1. InGa4AlSb6 (Pm), Sn replacing Al, 1 in every 4 substituted: PBEsol+D3(BJ) calculated energy gap between occupied and unoccupied states 0.000 eV
2. Rb2K2OBr2 (I4/mmm), neutral native K interstitial, pure-element reservoirs, 35-atom supercell: DFT (PBEsol) (remark: doubtful) E_form 1.36 eV
3. PtCuAl (F-43m): r2SCAN+SOC V/N 16.3 A^3/atom
4. (1 0 0)-oriented dittmarite-type KH2NiPO5 surface, 5.5 Å thin film: DFT (PBEsol) E_vac − E_VBM 4.89 eV
5. H4MnPO5F (P-1): DFT-LDA maximum site-projected spin moment 4.823 Bohr magnetons
6. Pt3PdNi4 (P4mm): DFT-LDA density of states within about 0.4 eV of the Fermi energy 1.532 states/eV per atom, spin polarization around the Fermi energy -35.88 %, maximum site-projected spin moment 0.754 Bohr magnetons
7. Ca4AuGa3 (Pmm2), neutral Ca vacancy defect (next to 2 Au and 5 Ga), pure-element reservoirs, 32-atom supercell: HSE06 hybrid DFT (remark: doubtful: it includes the strain energy of another functional's geometry) E_form 2.21 eV
8. SrRh4P3 (P4/mmm), neutral Rh vacancy, 32-atom cell: HSE06 hybrid DFT density of states within about 0.4 eV of the Fermi energy 0.311 states/eV per atom
9. Sb3Te2 (R-3m), (11-20) surface, 10.5 Å film: HSE06 hybrid DFT (remark: doubtful: it includes the strain energy of another functional's geometry) specific surface energy 0.41 J m⁻²
10. La2BiTe (I4_1/amd): r2SCAN meta-GGA density of states within about 0.2 eV of the Fermi energy 0.495 states/eV per atom
11. C15 TiCo2 (Fd-3m), Sb substituting for Co, 1 in 16: DFT (PBEsol) density of states within about 0.4 eV of the Fermi energy 1.379 states/eV per atom
12. Nb5WC2N4 (P3m1), neutral C vacancy defect (next to 6 Nb), supercell of 48 atoms: DFT (PBEsol) density of states within about 0.4 eV of the Fermi energy 0.271 states/eV per atom
13. GeBi2Te4 (R-3m), Re substituting for Bi, 1 in 8: PBEsol+SOC total spin moment ms of the cell 0.093 Bohr magnetons, maximum site-projected spin moment 0.004 Bohr magnetons
14. (0 1 0)-oriented AuAl surface (Pnma), 5.3 Å thin film: MGGAC vacuum work function 4.26 eV
15. V2Ir3Al (P4/mmm): SevenNet-0 (machine-learned potential) V/N 13.9 A^3/atom
16. ilmenite-type CaSnO3, Pt replacing Ca, 1 in every 6 substituted: HISS calculated largest gap near EF 3.501 eV, calculated energy gap between occupied and unoccupied states 3.501 eV, total spin moment ms of the cell 2 Bohr magnetons, maximum site-projected spin moment 1.448 Bohr magnetons; vs lab value: undoped CaSnO3 (R-3): band gap = 4.4 eV (powder, optical absorption)
17. Y2SiGe2 (C2/m): mBEEF density of states within about 0.4 eV of the Fermi energy 0.316 states/eV per atom
18. Hf4ZrC2N3 (C2/m): DFT (PBEsol) heat of formation -1.58 eV/atom
19. Y4Ag4TeSe7 (P3m1): MACE-MPA-0 (machine-learned potential) B0 58 GPa
20. SrGeOSe2 (P2_12_12_1): SevenNet-l3i5+D3(BJ) (machine-learned potential) heat of formation -1.46 eV/atom
21. TaNb9 (P4/mmm): AM05 density of states within about 0.2 eV of the Fermi energy 1.524 states/eV per atom
22. Ti2Al (Pnma), (010) surface, 9.0 Å film: HSE06 hybrid DFT vacuum work function 4.46 eV
23. Y4C5 (Pbam), Si replacing C (site 3 of 3), 1 in every 20 substituted: r2SCAN meta-GGA substitutional energy 1.81 eV
24. (11-20)-oriented SrCaPtAl surface (R3m), 8.6 Å thin film: DFT (PBEsol) specific surface energy 0.77 J m⁻²